DFT results

According to DFT (r2SCAN), monoclinic H1 Rb1 Sn1 [P2₁/m] (keeping the KSnH lattice) (remark: without LO-TO splitting) has a top optical phonon of 1568 cm-1.
According to hybrid DFT (HSE06), orthorhombic Al1 B2 Ga1 N4 [Amm2] ((001) in-plane biaxial strain of +1.6%) has a calculated band gap of 4.35 eV.
According to rVV10, trigonal Al1 Ga1 S1 Se1 [P3m1] has a volume of 23.9 Å³/atom.
According to hybrid DFT (HSE06), cubic Ag5 Sr1 [F4̄3m] (keeping the LaAg₅ lattice) has a density of states within about 0.2 eV of the Fermi level of 0.408 states/eV per atom.
At the PET-OMat-S+D3(BJ) (machine-learned potential) level, monoclinic Cl6 Mg1 Zn2 [C2/m] shows a volume of 21.5 Å³/atom.
At the hybrid DFT (HSE06) level, β-cristobalite SiO2 [I-42d] (+3% biaxial strain in the (100) plane) shows a volume of 16.6 Å³/atom. As measured, unstrained SiO2 (P3221) has a volume of 12.54 Å³/atom (diffraction).
According to PET-OMAD-S (machine-learned potential), monoclinic Al2 As4 Ba2 Ca1 [C2/m] has a shear modulus (Hill average) of 25.09 GPa, a Young's modulus (Hill average) of 62.85 GPa, a Poisson's ratio (Hill average) of 0.252, a longitudinal speed of sound in a polycrystal of 4.010 km/s, a transverse speed of sound in a polycrystal of 2.308 km/s and an elastic Debye temperature of 257.0 K.
According to DFT (LDA), cubic AlN [F4̄3m] has a volume of 10.2 Å³/atom. In the lab, AlN (P63mc) shows a volume of 10.43 Å³/atom (diffraction).
At the MACE-MPA-0 (machine-learned potential) level, CoRuPd4Al6 [I4/mmm] shows an elastic Debye temperature of 408.7 K.
At the AM05 level, tetragonal H2 Se1 Sr2 [I4/mmm] (remark: without LO-TO splitting) shows a top optical phonon of 915 cm-1.
According to EAM (force field), trigonal Al5 Cu1 [P3̄m1] has a volume of 15.9 Å³/atom.
At the DFT (r2SCAN) level, Pb8S3SeTe4 [R-3m] shows a mean electron mass of 0.16 m_e.